Simulation summary

Mg4CBr4 [I4/mmm, No. 139] | SevenNet-l3i5 (machine-learned potential) | mean atomic volume 20 A^3/atom
SnSSe [Cm, No. 8], -2% uniaxial strain along [010] | PBE+D3(BJ) | mean atomic volume 24 A^3/atom
Zn2SeTe [P3m1, No. 156], -2% biaxial strain in the (10-10) plane | PBE | mean atomic volume 26 A^3/atom
WTiV2Si4 [Pmm2], -2.25% biaxial strain in the (100) plane | PBEsol | mean atomic volume 13 A^3/atom
Ag3VO4 [P-1], +1% biaxial strain in the (001) plane | PET-OMAD-S (machine-learned potential) | mean atomic volume 14 A^3/atom; vs experimental value: unstrained Ag3VO4 (C2/c): volume 14.55 Å³/atom (153 K, diffraction)
ZrNiSi2 [Pmn21, No. 31] | PBE | mean atomic volume 14 A^3/atom
Ti2Cl3I3 [Amm2, No. 38], +0.5% uniaxial strain along [100] | PBE+D3(BJ) | mean atomic volume 30 A^3/atom
Ga2AlPAs2 [I-4m2, No. 119], +2% biaxial strain in the (001) plane | r2SCAN | mean atomic volume 23 A^3/atom
Dy2EuGe4 [Cmcm, No. 63] | PBE+U | mean atomic volume 23 A^3/atom
Ga5P2As3 [R3m, No. 160], -3% biaxial strain in the (0001) plane | PET-OMAD-S (machine-learned potential) | mean atomic volume 21 A^3/atom
GaCu2InO4 [C2/m, No. 12] | PBEsol | mean atomic volume 12 A^3/atom
K3Co2NiF9 [R-3m] | PBE+U | mean atomic volume 15 A^3/atom
Sn2GeSi7 [Imm2] | GFN1-xTB (tight binding) | mean atomic volume 24 A^3/atom
Fe2MnPdNi4 [Pmmm, No. 47] | PBEsol (remark: not the ground state) | mean atomic volume 12 A^3/atom
PdAg7 [Pmm2, No. 25] | GFN1-xTB (tight binding) | mean atomic volume 19 A^3/atom
InGa2P3 [P3m1, No. 156] | PBE | mean atomic volume 23 A^3/atom
Ti4AlC2As [P-6m2], +3% uniaxial strain along [1-100] | PBEsol | mean atomic volume 13 A^3/atom
Li2CuP [Cmcm, No. 63] | PBEsol | mean atomic volume 14 A^3/atom; vs experimental value: Li2CuP (P-3m1): volume 13.68 Å³/atom (diffraction)
CdTe (cadmium(II) telluride), -3% biaxial strain in the (001) plane | PW91 | mean atomic volume 36 A^3/atom; vs experimental value: unstrained CdTe (F-43m): volume 34.01 Å³/atom (diffraction)
zinc-blende aluminium phosphide | LDA | mean atomic volume 20 A^3/atom
BaC2 (barium acetylide) [R-3m, No. 166] | WC | mean atomic volume 19 A^3/atom
Y3ReO8 [Cmcm, No. 63] | PBE | mean atomic volume 13 A^3/atom; vs experimental value: Y3ReO8 (P21/c): volume 12.09 Å³/atom (diffraction)
ZnHgTe2 [P-4m2, No. 115], +1.5% biaxial strain in the (001) plane | WC | mean atomic volume 31 A^3/atom
TaCSi [P3212] | r2SCAN | mean atomic volume 12 A^3/atom